Simulation summary

## Zn3S2Te (space group I-4m2, No. 119), (001)-plane biaxial strain: +3.6%
DFT-HSE06 results
calculated smallest direct gap: 2.215 eV
energy relative to the unstrained cell: 13.48 meV/atom
mean in-plane stress, positive in tension: 2.625 GPa

## antiperovskite Mg3NBi, P = 10 GPa
r2SCAN50 results
calculated smallest direct gap: 3.906 eV

## MgZn3Te4 (space group P3m1, No. 156)
revM11 results
calculated smallest direct gap: 6.480 eV
experiment: MgZn3Te4 (alloy, F-43m): band gap = 2.4 eV (UV-vis-NIR transmittance)

## MgZn2SeTe2 (space group Imm2, No. 44), +2.25% shear, axes [100] and [010]
DFT-HSE06 results
calculated smallest direct gap: 2.525 eV

## CsAsH2 (space group Cm, No. 8)
DFT (LDA) results
calculated smallest direct gap: 1.280 eV

## cadmium pyroantimonate (Cd2Sb2O7) (space group C2/m, No. 12)
DFT-HSE06 results
calculated smallest direct gap: 3.345 eV
hole mass (harmonic mean over directions): 2.074 m_e
shear modulus (Hill average): 26.20 GPa
Young's modulus (Hill average): 71.52 GPa
Poisson's ratio (Hill average): 0.365
longitudinal speed of sound in a polycrystal: 4.707 km/s

## AgInAt4 (space group I-4)
DFT-HSE06 results
calculated smallest direct gap: 2.148 eV

## K2InH5 (space group P4/mmm, No. 123)
DFT-PBEsol results
calculated smallest direct gap: 1.361 eV